Computed values

| Crystal | Space group | Functional | Normalized volume derivative of the magnetic moment, (V/M)(dM/dV) | Bulk modulus under hydrostatic loading [GPa] | experimental value |
|---|---|---|---|---|---|
| iron platinum | Pmma, no. 51 | r2SCAN | 0.35 | 211 | FePt (P4/mmm): bulk modulus = 208.1 GPa (293 K, electromagnetic acoustic resonance) |